SnBe₂SiP₄ (I-4); PBEsol; incompressibility: 87 GPa
Zn₂CdSSe₂ (Cm), uniaxially strained by +2% along [100]; DD-r²SCANH; calculated bandgap: 2.45 eV
Ag2AuIn (F-43m); PBEsol+D3; calculated bandgap: 0.00 eV
In2S3 (C2/m), +1% biaxial strain in the (001) plane; CAM-B3LYP+SOC; calculated E_g^dir: 4.383 eV [experiment: unstrained In2S3 (β, tetragonal, spinel type, I41/amd): smallest direct gap 2.03 eV]
Ag3SO4F (P-43m), -2% uniaxial strain along [110]; SevenNet-l3i5 (machine-learned potential); ΔE vs. the undeformed cell: 0.305 meV per atom; uniaxial stress (tension positive): -0.348 GPa
Zr₂LaCaO₆ (R32); MS-PBEl; V/N: 13.9 Å³/atom
Al₂PAs (P-4m2), -1% biaxial strain parallel to (110); PBEsol+D3; ΔE vs. the undeformed cell: 1.600 meV per atom; avg. in-plane stress (+ = tension): -1.188 GPa
ZnMn₃C (Pm-3m); HSE06; average DOS within approximately ±0.4 eV of the Fermi level: 0.169 states/eV per atom; spin polarization near E_F: 12.42 %; largest atomic spin magnetic moment: 3.662 μ_B [experiment: ordered moment 1.6 μB (cubic, for Mn, ferromagnetic cubic phase, between 233 K and 380 K)]
RuZrHf₂N₄ (P4mm); PBEsol; lowest zone-centre optic mode frequency (negative when imaginary): -202.0 cm^-1
AgPt₃Ru₂ (P4/mmm); MACE-MPA-0 (machine-learned potential); C44: 88.69 GPa; isotropic Poisson ratio (VRH): 0.310; speed of sound (longitudinal, polycrystalline): 4.576 km s⁻¹; isotropic aggregate V_S: 2.402 km s⁻¹; Debye temperature derived from elastic moduli: 322.5 K
Ba2SrSiO5 (I4/mcm); optB88-vdW; electron band mass: 1.22 m_0
BeS (P4₂/mnm); r2SCAN; energy relative to wurtzite: 51.61 meV per atom
Zn₄CoMn (P4/mmm), uniaxially strained by -3% along [100]; PBEsol; cell length c: 10.32 Å; crystal density: 8.305 g/cm^3; average nearest-neighbor distance: 2.514 Å; shortest bond length from Mn to its first coordination sphere: 2.574 Å; maximum first-shell Mn–neighbour separation r_max: 2.724 Å; ⟨ε_⊥⟩: 1.371 %
Nb₆TiZr₂ (Fmmm), pressure: 9 GPa; PET-MAD-S 1.6 (machine-learned potential); V/N: 17.8 Å³/atom
Ti₃HfSi₂C₆ (P3m1), -0.75% biaxial strain parallel to (0001); r2SCAN; lowest zone-centre optic mode frequency (negative when imaginary): 31.50 cm^-1
Ga (R-3m), pressure: 2 GPa; LDA; V/N: 20.4 Å³/atom [experiment: Ga (Cmcm) at ambient pressure: volume 18.63 Å³/atom (220 K, diffraction)]
PbNb₅ (Cmmm); PET-OMAD-S (machine-learned potential); V/N: 18.4 Å³/atom
ZnBe₃Se₄ (P-43m), pressure: 5 GPa; GFN1-xTB (tight binding) (remark: without LO-TO splitting); highest phonon wavenumber at q = 0 (without LO–TO splitting): 592 cm^-1
AgSc₅S₈ (F-43m); PBEsol; E_form: -1.74 eV atom⁻¹
Fe₈Sb₃As (I4mm); r2SCAN; net magnetization: 1.81 μB per atom
TiZnIn2 (P4/mmm); PBEsol (remark: doubtful: differences from other cells or methods may come from unequal k-meshes, smearings or other settings); C44: 53.67 GPa
NbTi₃N₄ (I4/mmm); r²SCAN+SOC; V/N: 9.8 Å³/atom
In₂AuPd (P-3m1), +3% biaxial strain parallel to (0001); HSE06; average DOS within approximately ±0.2 eV of the Fermi level: 0.359 states/eV per atom; average v_F: 10.63 10⁵ m/s; ΔE vs. the undeformed cell: 17.03 meV per atom; avg. in-plane stress (+ = tension): 4.106 GPa
Cu₂BeCl₄ (I-42m), pressure: 16 GPa; HSE03; calculated bandgap: 4.29 eV